- magnesium metagermanate ilmenite: GGA-PBEsol volume per atom 9.8 Å^3/atom [expt.: volume 9.67 Å³/atom (diffraction)]
- two-layer pseudowollastonite (CaSiO3) in C2/c, +1% biaxial strain in the (001) plane: rigid-ion Morse (force field) volume per atom 13.6 Å^3/atom [expt.: unstrained CaSiO3 (C2/c): volume 13.27 Å³/atom (diffraction)]